Calculations on BAl5N6 (space group R3, #146) with GGA-PBE yield a lattice constant a of 5.269 Å and a length of lattice vector c of 14.62 Å. Calculations on Si-site Mg (site 2 of 3) in GeSi5 (space group I-4m2, #119) (1 of 25 replaced) with GGA-PBEsol yield a lattice constant a of 3.903 Å, a length of lattice vector c of 16.41 Å, a mean dopant–neighbour distance over the 4 closest atoms of 2.569 Å and a ΔV_atom/V_atom of 1.898 %. With GGA-PBE, we obtain for As substituting for S (next to 1 Cd and 3 Zn) in CdZn2S3 (space group P3m1) (16.7% As) a lattice constant a of 3.942 Å, a length of lattice vector c of 10.04 Å, a mean dopant–neighbour distance over the 4 closest atoms of 2.555 Å and a ΔV_atom/V_atom of 2.051 %. Calculations on Re-site Mn in ThReB4 (space group Cmmm, #65) (1 of 4 replaced) with r²SCAN (remark: doubtful: a missing or small moment may come from starting with too little spin, or none) yield a lattice constant a of 7.454 Å, a unit-cell edge length b of 9.549 Å, a length of lattice vector c of 3.707 Å, a mean dopant–neighbour distance over the 11 closest atoms of 2.408 Å and a ΔV_atom/V_atom of -1.405 %. With GGA-PBEsol, we obtain for Ba-site La (site 1 of 2) in Ba3ZrSn2O9 (space group P4/mmm, #123) (1 of 6 replaced) a lattice constant a of 4.168 Å, a length of lattice vector c of 12.49 Å, a mean dopant–neighbour distance over the 12 closest atoms of 2.865 Å and a ΔV_atom/V_atom of 0.917 %. Calculations on P-site S in LaNi2P2 (space group I4/mmm, #139) (10% S doping) with r²SCAN yield a lattice constant a of 3.898 Å, a length of lattice vector c of 10.55 Å, a mean dopant–neighbour distance over the 5 closest atoms of 2.487 Å and a ΔV_atom/V_atom of 3.857 %. Calculations on SrHfO3 (strontium hafnate) (space group Cmcm, #63) with r²SCAN yield a lattice constant a of 8.114 Å, a unit-cell edge length b of 8.214 Å and a length of lattice vector c of 8.155 Å. Calculations on O-site F (next to 2 Ir and 1 Ti) in TiIrO4 (space group Cmmm, #65) (1 of 16 replaced) with r²SCAN yield a lattice constant a of 6.432 Å, a unit-cell edge length b of 6.520 Å, a length of lattice vector c of 3.065 Å, a mean dopant–neighbour distance over the 3 closest atoms of 2.092 Å and a ΔV_atom/V_atom of 1.068 %. With r²SCAN, we obtain for Si-site P (next to 1 Ge and 3 Si) in ordered Ge0.25Si0.75 (space group P3m1, #156) (1 of 27 replaced) a lattice constant a of 3.874 Å, a length of lattice vector c of 6.347 Å, a mean dopant–neighbour distance over the 4 closest atoms of 2.377 Å and a ΔV_atom/V_atom of -0.482 %. Calculations on As substituting for Te (next to 3 Sc) in ScGeSbTe4 (space group R3m) (1 in 16) with rev-vdW-DF2 yield a lattice constant a of 4.161 Å, a length of lattice vector c of 41.05 Å, a mean dopant–neighbour distance over the 3 closest atoms of 2.673 Å and a ΔV_atom/V_atom of -2.159 %. With r²SCAN, we obtain for Mg2SiO4 (magnesium orthosilicate) (space group P-3m1, #164) a lattice constant a of 5.939 Å and a length of lattice vector c of 4.777 Å. With r²SCAN, we obtain for Al2B3N5 (space group R3m, #160) a lattice constant a of 2.789 Å and a length of lattice vector c of 34.22 Å. With GGA-PBE, we obtain for monoclinic cobalt monogermanide a lattice constant a of 11.74 Å, a unit-cell edge length b of 3.761 Å, a length of lattice vector c of 4.932 Å, a density of 8.138 g/cm³, a mean nearest-neighbour distance of 2.400 Å and a β angle of the conventional unit cell of 99.42 degrees. When it is measured, a = 11.65, b = 3.807, c = 4.945 Å (on the paper's own axes) and the density is 8.24 g/cm³ (Ni3Sn4 type, pycnometric). With r²SCAN, we obtain for Y4Sb2S3 (space group P-6m2, #187) a lattice constant a of 8.437 Å and a length of lattice vector c of 4.033 Å. With GGA-PBEsol, we obtain for B substituting for Sn in SnGe (space group F-43m) (1 in 16) a lattice constant a of 6.021 Å, a mean dopant–neighbour distance over the 4 closest atoms of 2.145 Å and a ΔV_atom/V_atom of -4.620 %. Calculations on In3P2As (space group P3m1) with GGA-PBEsol yield a lattice constant a of 4.205 Å, a length of lattice vector c of 10.30 Å, a density of 5.069 g/cm³, a mean nearest-neighbour distance of 2.558 Å and a smallest interatomic separation of 2.544 Å. Calculations on B2 AuZn with GGA-PBE yield a lattice constant a of 3.186 Å, a density of 13.47 g/cm³, a mean nearest-neighbour distance of 2.759 Å and a mean nearest-neighbour (NN) distance of gold for a coordination number of 8 of 2.759 Å. As measured, it has a = 3.152 Å (CsCl type (B2)). Calculations on ZrVSe4 (space group Pc) with GGA-PBEsol yield a lattice constant a of 6.238 Å, a unit-cell edge length b of 6.322 Å and a length of lattice vector c of 6.541 Å. With GGA-PBEsol, we obtain for AgCu3O2 (space group R-3m, #166) a lattice constant a of 5.604 Å, a density of 6.643 g/cm³, a mean nearest-neighbour distance of 1.887 Å and a mean nearest-neighbour (NN) distance of silver for a coordination number of 2 of 2.192 Å. With GGA-PBEsol, we obtain for Si-site Sb (site 1 of 2) in NaSi (sodium silicide) (space group C2/c, #15) (1 of 16 replaced) a lattice constant a of 12.06 Å, a unit-cell edge length b of 6.368 Å, a length of lattice vector c of 11.03 Å, a mean dopant–neighbour distance over the 3 closest atoms of 2.711 Å and a ΔV_atom/V_atom of 2.299 %. With GGA-PBE, we obtain for an isolated sheet of TaS2 (tantalum(IV) sulfide) a lattice constant a of 3.341 Å, a mean nearest-neighbour distance of 2.482 Å, a vertical distance between the top and bottom atoms of 3.125 Å and a mean nearest-neighbour (NN) distance of sulfur for a coordination number of 3 of 2.482 Å. Calculations on NbNiAl2 (space group I-4m2, #119) with GGA-PBE yield a lattice constant a of 3.804 Å, a length of lattice vector c of 8.205 Å, a density of 5.751 g/cm³, a mean nearest-neighbour distance of 2.690 Å and a smallest interatomic separation of 2.690 Å. Calculations on alpha-tantalum hemicarbide (space group P-3m1, #164) with GGA-PBEsol yield a lattice constant a of 3.098 Å, a length of lattice vector c of 4.925 Å, a density of 15.17 g/cm³, a mean nearest-neighbour distance of 2.180 Å and a smallest interatomic separation of 2.180 Å. Experimentally, it has a = 3.103, c = 4.938 Å (β, hexagonal) and a density of 15.1 g/cm³ (298 K). Calculations on beta-iron monoboride with GGA-PBEsol yield a lattice constant a of 5.351 Å, a unit-cell edge length b of 2.941 Å, a length of lattice vector c of 3.969 Å, a density of 7.088 g/cm³, a mean nearest-neighbour distance of 1.958 Å and a smallest interatomic separation of 1.792 Å. When it is measured, a = 5.51, b = 2.95, c = 4.06 Å (powder, room-temperature XRD, on the paper's own axes) and the density is 6.75 g/cm³. With GGA-PBEsol, we obtain for N-site C (site 4 of 4) in ordered Ga0.25Al0.75N (space group P3m1, #156) (25% C doping, +3% biaxial strain in the (0001) plane) a lattice constant a of 3.224 Å, a length of lattice vector c of 10.36 Å, a mean dopant–neighbour distance over the 4 closest atoms of 2.026 Å and a ΔV_atom/V_atom of 4.464 %. Calculations on Mo-site Fe (next to 6 Se) in ordered MoS0.5Se1.5 (space group P3m1, #156) (1 of 8 replaced) with PBE+D3(BJ) yield a lattice constant a of 3.244 Å, a length of lattice vector c of 12.51 Å, a mean dopant–neighbour distance over the 6 closest atoms of 2.445 Å and a ΔV_atom/V_atom of -0.436 %. Calculations on ordered PtGe0.25Si0.75 (space group Pm, #6) with r²SCAN yield a lattice constant a of 5.667 Å, a unit-cell edge length b of 3.623 Å and a length of lattice vector c of 6.012 Å. Calculations on Al-site Pb (site 2 of 2) in Al2GaP3 (space group P3m1, #156) (1 of 8 replaced) with GGA-PBE yield a lattice constant a of 3.934 Å, a length of lattice vector c of 9.671 Å, a mean dopant–neighbour distance over the 4 closest atoms of 2.673 Å and a ΔV_atom/V_atom of 3.568 %. With DFT-LDA, we obtain for O-site F (6-fold site) in Ba2CaMoO6 (space group I4/m, #87) (16.7% F doping) a lattice constant a of 5.845 Å, a length of lattice vector c of 8.423 Å, an average distance from the impurity site to its closest neighbour of 2.210 Å and a ΔV_atom/V_atom of 2.170 %. Calculations on O-site N (site 1 of 3) in MgZnGeO4 (space group C2/m, #12) (4.17% N doping) with GGA-PBE yield a lattice constant a of 10.44 Å, a unit-cell edge length b of 6.140 Å, a length of lattice vector c of 5.046 Å, an average distance from the impurity site to its closest neighbour of 1.788 Å and a ΔV_atom/V_atom of 0.183 %. Calculations on PtHgIn (space group P42/mmc) with GGA-PBEsol yield a lattice constant a of 4.485 Å and a length of lattice vector c of 6.473 Å. With GGA-PBE, we obtain for ordered Sc0.6Al0.4N (space group R-3m, #166) a lattice constant a of 3.078 Å and a length of lattice vector c of 37.62 Å.